DFT results

MACE-MPA-0 (machine-learned potential) predicts that BiSnSc<sub>4</sub> (space group No. 74) has a bulk modulus of 54 GPa.
PBEsol predicts that Sn<sub>2</sub>Cu<sub>2</sub>Pd (space group No. 187) has a density of states within about 0.4 eV of the Fermi level of 0.310 states/eV per atom.
HSE06 gives a neutral vanadium antisite on the Al site in AlFeMnMoV (space group No. 160) (35 atoms per supercell) a density of states within about 0.4 eV of the Fermi level of 0.389 states/eV per atom.
PBEsol predicts that Al7P4SbAs2 (space group P1) has a static dielectric constant of 11.5.
r2SCAN gives CuRbO<sub>2</sub> (space group No. 63) a calculated smallest direct gap of 1.742 eV.
r2SCAN+SOC predicts that a Hf dopant on a vanadium site (Hf<sub>V</sub>) in W<sub>2</sub>VB<sub>2</sub> (space group No. 127) (1 out of 6) has a substitution energy of 1.44 eV.
v2-sregTM gives the (10-10) surface of Ca3PtGa3Sn2 (space group P-62m) (18.7 Å film) a density of states within about 0.2 eV of the Fermi level of 0.475 states/eV per atom.
r2SCAN gives a Ge dopant on a W site (Ge<sub>W</sub>) in monoclinic zinc tungstate (1 out of 4) (remark: doubtful) a substitution energy of 6.65 eV.
HSE06 predicts that PtSnZrS<sub>6</sub> (space group No. 8) has a calculated smallest direct gap of 2.200 eV and a hole mass (harmonic mean over directions) of 0.817 m_e.
PET-OMAD-S (machine-learned potential) predicts that the Sn<sub>2</sub>Ir<sub>2</sub>Ba (100) surface (space group No. 139) (slab thickness = 6.7 Å) has a surface energy of 1.07 J/m².
r2SCAN+D3(BJ) predicts that a neutral Te antisite on the Ti site (Te<sub>Ti</sub>) (9-fold site) in Ti<sub>3</sub>Te<sub>2</sub> (space group No. 139) (45-atom cell, Ti-rich growth conditions) has a formation energy of 2.11 eV.
PBEsol predicts that a neutral Zn vacancy (next to 2 Se and 2 Te) in Cd4Zn2Se5Te (space group Cm) (36-atom cell) (remark: doubtful) has a net spin moment of the cell of 0.398 μB and a largest spin moment on one atom of 0.055 μB.
PBEsol predicts that NbCu2Zn3 (space group P4/mmm) has a bulk modulus of 147 GPa.
PBEsol gives Pd3Se4 (space group C2/m) a bulk modulus of 94 GPa.
TM gives a sheet of Hf2TaSe3Te3 (space group Cm) (1 layer) a calculated band gap of 0.00 eV.
SevenNet-0 (machine-learned potential) gives Ga<sub>2</sub>Au<sub>2</sub>YBa<sub>7</sub> (space group No. 74) (two widely spaced dopants) an interaction energy of the pair (negative for attraction) of 0.100 eV.
mBEEF predicts that the (11-20) surface of Ta2WMoP4 (space group P-6m2) (8.1 Å film) has a density of states within about 0.2 eV of the Fermi level of 0.817 states/eV per atom.
N12-SX predicts that a K dopant on a Sr site (K<sub>Sr</sub>) in alpha-strontium metatantalate (1 out of 4) has a calculated widest gap near the Fermi level of 3.493 eV, a calculated gap between filled and empty levels of 1.270 eV, a net spin moment of the cell of 1 μB and a largest spin moment on one atom of 0.610 μB. Experiment gives undoped SrTa2O6 (Pnma) a band gap of 4.4 eV (powder, diffuse-reflection absorption spectroscopy).
r2SCAN+SOC gives Zn<sub>2</sub>AuY<sub>3</sub> (space group No. 164) a density of states within about 0.2 eV of the Fermi level of 0.617 states/eV per atom.
SevenNet-l3i5+D3(BJ) (machine-learned potential) predicts that a Lu dopant on an Y site (Lu<sub>Y</sub>) in AlYLa<sub>2</sub>O<sub>6</sub> (space group No. 148) (1 out of 4) has a substitution energy of -0.72 eV.
r2SCAN gives the (100) surface of CoAlGe (space group P4/nmm) (5.8 Å film) a surface energy of 1.63 J/m².
r2SCAN+rVV10 predicts that a Se dopant on an Al site (Se<sub>Al</sub>) in 3R-copper(I) aluminate (1 out of 7) has a net spin moment of the cell of 1 μB and a largest spin moment on one atom of 0.359 μB.
PBEsol predicts that the Ni<sub>5</sub>Ge (110) surface (space group No. 67) (slab thickness = 8.1 Å) has a density of states within about 0.2 eV of the Fermi level of 1.460 states/eV per atom, a spin polarisation near the Fermi level of -42.54 % and a largest spin moment on one atom of 0.374 μB.
r2SCAN predicts that a neutral W vacancy (V<sub>W</sub>) in Ru<sub>4</sub>WTi<sub>5</sub> (space group No. 123) (40 atoms per supercell) has a density of states within about 0.4 eV of the Fermi level of 0.454 states/eV per atom.